Simulation summary

| Compound | Space group | Case | Method | Remark | Result | experiment |
|---|---|---|---|---|---|---|
| Ga3CoZr5 | P63/mcm | - | GGA-PBE | - | highest spin moment of any atom 0.000 μB | - |
| FeCu2GeS4 | I-42m | - | r²SCAN | - | highest spin moment of any atom 3.244 μB | ordered moment 3.5 μB (for Fe, 4.2 K, powder neutron diffraction) |
| Fe17Eu2C3 | R-3m | - | PBE+U | - | highest spin moment of any atom 6.690 μB | - |
| Al2TiLaO6 | I-42m | at 1.5 GPa | optB86b-vdW+U | - | highest spin moment of any atom 0.908 μB | - |
| WNiPb2O6 | Fm-3m | uniaxial [001] strain of +2%, laterally clamped | r²SCAN | - | highest spin moment of any atom 1.705 μB; strain energy Es 3.168 meV atom⁻¹; axial stress under uniaxial loading (tensile positive) 4.308 GPa | - |
| NiCoLi2O4 | I-4m2 | - | r²SCAN | doubtful | highest spin moment of any atom 1.379 μB | - |
| Mn2SbNbO7 | Ima2 | - | PBE+U | - | highest spin moment of any atom 4.610 μB | - |
| VNiSbO6 | Cc | keeping the NiVBiO6 lattice | RPBE | - | highest spin moment of any atom 1.508 μB | - |
| BiMn2CuTe4 | Cm | biaxial ε∥ = +1.5%, (010) plane | GGA-PBE | - | highest spin moment of any atom 4.156 μB; strain energy Es 2.342 meV atom⁻¹; average in-plane stress (σxx + σyy)/2 (tensile > 0) 0.764 GPa | - |
| NdOCl | Cmme | - | HSE06 | - | highest spin moment of any atom 2.829 μB | - |
| Fe2BiTiO6 | R3 | at 12 GPa | HSE06 | - | highest spin moment of any atom 4.100 μB | - |
| PtCrS4 | P2/m | biaxial ε∥ = +3%, (100) plane | HSE06 | - | highest spin moment of any atom 2.846 μB | - |
| MnHfSr2O6 | P4/mmm | optimization started from an orthorhombic Pmmm cell | AM05 | - | highest spin moment of any atom 2.624 μB; energy difference ΔE with respect to the P4/mmm phase 0.00 meV atom⁻¹ | - |
| rutile FeF2 | P42/mnm | biaxial ε∥ = +1%, (001) plane | PBE+D2 | - | highest spin moment of any atom 3.328 μB | unstrained FeF2 (rutile, P42/mnm): ordered moment 4.05 μB (powder, for Fe, neutron diffraction) |
| Cu2SrB2O6 | I4/mcm | - | PBEsol+D3(BJ) | not the ground state | highest spin moment of any atom 0.005 μB | - |
| VTa2O6 | P-421m | - | GGA-PBE | - | highest spin moment of any atom 2.248 μB; energy difference ΔE with respect to the P42/mnm ordered configuration 3.531 meV atom⁻¹ | - |